Computed values

Task: estimate the PBEsol result for Ba2NbO6Sc in P4/mmm.
Answer: mean atomic volume 14 Å³ per atom

Task: estimate the GW (G0W0 from PBE) result for ordered Ga0.5Al0.5N in P3m1 (-2.25% [0001] uniaxial strain).
Answer: theoretical band gap 4.2 eV

Task: estimate the SevenNet-l3i5+D3(BJ) (machine-learned potential) result for AgBiO2 in R-3m.
Answer: mean atomic volume 18 Å³ per atom

Q: What does MACE-MPA-0 (machine-learned potential) give for Pb2BiTaO6 in Fm-3m?
A: The ΔH_f is -1.8 eV atom⁻¹.

Task: estimate the MACE-MPA-0+D3(BJ) (machine-learned potential) result for aluminium arsenate (AlAsO4) in I-4.
Answer: mean atomic volume 17 Å³ per atom
In the lab, AlAsO4 (P3121) shows a volume of 13.68 Å³/atom (diffraction).

Q: What does LDA give for IrNi3Si4 in Pm?
A: The DOS near E_F (about ±0.2 eV) is 0.276 states/eV per atom.

Q: What does PET-OMat-S (machine-learned potential) give for ordered CrP0.5As0.5 in P-6m2?
A: The min. optical phonon freq. at Γ (imag. as negative) is 190.5 cm-1.

Task: estimate the r²SCAN result for CdMg2Te4Zn in P3m1.
Answer: directionally averaged hole effective mass (harmonic mean) 0.378 mₑ

Q: What does LAK give for MgO2Pb in P4/nmm (-0.8% [001] uniaxial strain)?
A: The mean atomic volume is 19 Å³ per atom.

Task: estimate the r²SCAN result for Hf2N2O in P2/c.
Answer: mean atomic volume 12 Å³ per atom

Q: What does PBE give for Bi2CoHf6 in P-62m ((0001) plane strained biaxially by +1.5%)?
A: The mean atomic volume is 22 Å³ per atom.

Task: estimate the PET-OMAD-S (machine-learned potential) result for Mg2PbSnS4 in Cmmm.
Answer: mean atomic volume 22 Å³ per atom

Q: What does optB86b-vdW give for NiAs-type TiAs in P63/mmc?
A: The min. optical phonon freq. at Γ (imag. as negative) is 187.8 cm-1.

Task: estimate the PBE result for ordered PdGe0.5Si0.5 in P2_1.
Answer: mean atomic volume 16 Å³ per atom

Q: What does PET-OMat-S (machine-learned potential) give for ZrWSi4 in Amm2?
A: The G_H is 65.35 GPa and the Young's modulus E in the Hill approximation is 170.6 GPa.

Task: estimate the HSE06@PBE result for MoS2Se2W in Pm ((001) plane strained biaxially by +3%).
Answer: theoretical minimum vertical band gap 1.294 eV
Experiment gives MoS2Se2W (alloy, P63/mmc) an optical gap of 1.74 eV (nanostructure, UV-Vis absorbance).